First-principles data

compound	space group	case	theory	remark	result	measured
La3CoAl3Sn2	P31m	neutral Sn vacancy, 27-atom cell	LDA	-	electronic density of states near the Fermi level (within about 0.4 eV) 0.647 states/eV per atom	-
MgGa	P-6m2	-	r²SCAN+SOC	-	cell volume per atom 19.3 Å3/atom	MgGa (I41/a): volume = 19.16 Å³/atom (diffraction)
orthorhombic calcium magnesium antimonide (CaMgSb2)	Pmmn, orthorhombic	(100) face, 6.5 Å thick film	HISS	-	calculated bandgap 0.00 eV	-
orthorhombic Mg-Zr-Rh compound MgZrRh	Pnma, orthorhombic	(001) face, 4.1 Å thick film	r2SCAN	-	surface energy 1.87 J/m2	-
TaNb7C4	Cm	middle pair	r²SCAN+SOC	doubtful: it includes the strain energy of another functional's geometry	pair interaction energy E_int (negative values indicate attraction) -0.078 eV	-
tetragonal Al4CN2O	I-42m, tetragonal	neutral C-on-N antisite defect (C_N), 40-site supercell	LDA	-	total magnetic moment per cell 1 μ_B; maximum local spin moment 0.382 μ_B	-
tetragonal Co-Cu-Al compound Co2Cu2Al	I4/mmm, tetragonal	(001) face, 14.2 Å thick film	HSE06	doubtful: it includes the strain energy of another functional's geometry	surface energy 0.54 J/m2	-
monoclinic Al4GaP3As2	Cm, monoclinic	(010) face, 3.9 Å thick film	PBEsol	-	surface energy 0.73 J/m2	-
Hf2ZrScAl6	C2	-	vdW-DF3-opt2	doubtful: it includes the strain energy of another functional's geometry	enthalpy of formation -0.43 eV atom⁻¹	-
trigonal MgCd3SeTe3	P3m1, trigonal	-	HSE06	-	calculated bandgap 1.40 eV	-
monoclinic MnRh2TeO8	P2/m, monoclinic	neutral O vacancy (V_O) (next to 2 Rh and 1 Te), 24-atom supercell, referenced to the pure elements	r²SCAN+rVV10	doubtful: it includes the strain energy of another functional's geometry	formation energy E_f 2.75 eV	-
2H-tantalum disulphide	-	Ta-site Bi (Bi_Ta), 12.5% Bi doping	rVV10	doubtful: the cells may differ in a second way, such as a distortion that only some of them made, so their differences needn't come from the stated change	electronic density of states near the Fermi level (within about 0.4 eV) 0.532 states/eV per atom	-
orthorhombic HfZr2Au2NiAl3	Amm2, orthorhombic	-	HSE06	-	electronic density of states near the Fermi level (within about 0.4 eV) 0.309 states/eV per atom	-
monoclinic bismuth orthoniobate (BiNbO4)	C2/c, monoclinic	(010) face, 5.6 Å thick film	LDA	-	electron affinity 5.11 eV	-
hexagonal Y-Cu-Zn compound YCuZn	P-62m, hexagonal	(10-10) face, 18.3 Å thick film	r²SCAN+SOC	-	electronic density of states near the Fermi level (within about 0.2 eV) 0.814 states/eV per atom	-
tetragonal CdHgGeSe4	I-4, tetragonal	-	HSE06	-	calculated largest energy gap near the Fermi level 1.611 eV; calculated E_gap (HOMO-LUMO) 1.611 eV	-
In5GaTeSe5	P3m1	-	r²SCAN+D3(BJ)	-	a 4.030 angstrom; lattice constant c 25.28 angstrom	-
Ta3TiVC5	I4mm	neutral C vacancy (next to 5 Ta and 1 Ti), 50-atom cell	r2SCAN	-	electronic density of states near the Fermi level (within about 0.4 eV) 0.377 states/eV per atom	-
trigonal SrPbTeO6	P312, trigonal	neutral O self-interstitial (O_i), 27-site supercell	DSH+SOC	-	calculated largest energy gap near the Fermi level 4.560 eV; calculated E_gap (HOMO-LUMO) 4.560 eV	-
Y2PTe	R-3m	(11-20) surface, 8.1 Å film	r²SCAN+SOC	doubtful: it includes the strain energy of another functional's geometry	surface energy 1.17 J/m2	-
cubic strontium iridium silicide (SrIrSi)	P2_13, cubic	(001) face, 9.7 Å thick film	LDA	-	workfunction 1.70 eV	-
Ca-Pd-In compound CaPdIn2	-	(001)-oriented film, ca. 8 Å thick, outermost indium exchanged for aluminum	HSE06	doubtful	electronic density of states near the Fermi level (within about 0.2 eV) 0.393 states/eV per atom	-
rhombohedral Zr-Nb-Fe compound Zr2Nb3Fe	R-3m, rhombohedral	-	HSE06	-	electronic density of states near the Fermi level (within about 0.4 eV) 0.597 states/eV per atom	-
tetragonal Rh-Au-Cu compound RhAuCu2	P4/mmm, tetragonal	-	PET-OMAD-S (machine-learned potential)	-	G_VRH 60.93 GPa; Young's modulus E in the Hill approximation 163.9 GPa; elastic tensor component C11 277.6 GPa; elastic tensor component C12 125.2 GPa; elastic tensor component C13 150.6 GPa; elastic tensor component C33 195.5 GPa	-